How well do first-principles methods describe Pb2Te3O8 (Cmcm)?

Density. Calculations give 6.94 g/cm³ with DFT (r2SCAN). Experiment gives 7.03 g/cm³ (orthorhombic, single crystal) and 7.16 g/cm³ (orthorhombic).

Volume. Calculations give 17.03 Å³/atom with DFT (r2SCAN). In the lab it is 16.76 Å³/atom (293 K, diffraction).